V2CAs (P63/mmc) / vdW-DF3-opt2 / lattice constant a: 3.095 Å / lattice constant c: 11.316 Å; vs measured: a = 3.113 Å (powder, X-ray diffraction)
fluorite-type strontium chloride (Fm-3m, No. 225) / PBE0 / elastic constant C33: 70.9 GPa / elastic constant C44: 9.4 GPa / elastic constant C66: 9.4 GPa; vs measured: C44 9.72 GPa (195 K, ultrasonic pulse echo)
thallium niobium sulfide Tl4Nb2S11 (P-1, No. 2) / r2SCAN0 / formation energy: -0.71 eV/atom
sodium β-alumina (NaAl11O17) / HSE06+D3 / volume: 10.3 Å³/atom; vs measured: volume 10.53 Å³/atom (diffraction)
rhodochrosite (manganese(II) carbonate) / r2SCAN+U / volume: 10.3 Å³/atom; vs measured: volume 10.28 Å³/atom (diffraction)
Heusler Co2FeSi / r2SCAN+D4 / formation energy: -0.44 eV/atom; vs measured: formation enthalpy -154 kJ/mol (powder, 298 K, high-temperature direct synthesis calorimetry)
rock-salt lithium fluoride / DFT-PBEsol (remark: without LO-TO splitting) / highest zone-center phonon frequency: 300 cm-1; vs measured: highest zone-centre phonon 305.2 cm⁻¹
MnAl2O4 spinel (Fd-3m) / SCAN / lattice constant a: 8.179 Å; vs measured: a = 8.258 Å (galaxite, spinel, 298 K, X-ray diffraction)